DFT results

barium orthosilicate [I4/mmm, No. 139] was studied in r²SCAN0, where its cell volume per atom equals 13.7 A^3/atom. In experiments on Ba2SiO4 (Pnma), the volume is 15.84 Å³/atom (diffraction).
Within r²SCAN+U with independent particles and HSE06's gap, at long wavelengths, BaSrFe4O8 [P-31m] (gap: HSE06, wavelength: 589, thickness: 200) is found to have a static refractive index in the independent-particle approximation of 1.95 and an independent-particle birefringence Δn in the long-wavelength limit of 0.025.
AgAu7 [Fm-3m, No. 225] was studied in DFT (r2SCAN), where its crystal density equals 17.57 g cm⁻³, its signed distance to the hull of all other phases (positive above) equals 1 meV atom⁻¹, its cohesive energy per atom equals 3.35 eV atom⁻¹ and its density of states at the Fermi energy equals 0.25 per eV per atom.
Be2Si2AsP3 [C2, No. 5] was studied in DFT (r2SCAN), where its TDDFT absorption depth at 30.4 nm equals 184.3 nm, its TDDFT absorption depth at 58.4 nm equals 38.1 nm, its TDDFT reflectance at 30.4 nm equals 0.22 %, its TDDFT reflectance at 58.4 nm equals 10.6 % and its attenuation length at λ = 30.4 nm normalized to its value at λ = 58.4 nm equals 4.8.
Within DFT (r2SCAN), indium antimonate [P2/c, No. 13] is found to have a lattice contribution to the thermal conductivity along a at room temperature (Boltzmann transport, r2SCAN functional) of 17.58 W/(m K), a lattice contribution to the thermal conductivity along b at room temperature (Boltzmann transport, r2SCAN meta-GGA) of 14.41 W/(m K), a lattice thermal conductivity κ_L in the c direction at room temperature from the phonon BTE with the r2SCAN functional of 19.48 W/(m K), a mean free path above which phonons carry half of the heat at room temperature (Boltzmann transport, r²SCAN) of 67.5 nm, an isotropic average of the lattice thermal conductivity tensor at room temperature without isotopic disorder (phonon Boltzmann equation, r2SCAN meta-GGA) of 17.27 W/(m K) and a 4ph scattering rate Γ_4ph normalised by the total rate for heat-carrying modes at room temperature (BTE with r2SCAN force constants) of 3.3 %.
Within DFT (r2SCAN), Mn4O7 [P-1] (remark: without LO-TO splitting) is found to have a maximum zone-center phonon frequency (no LO-TO splitting) of 718 1/cm.
Pb3Sb8 [R-3m, No. 166] was studied in r²SCAN+rVV10, where its cell volume per atom equals 31.4 A^3/atom.
Within r²SCAN+rVV10, CdZnTe2 [P-4m2, No. 115] is found to have a formation energy per atom of -0.51 eV atom⁻¹.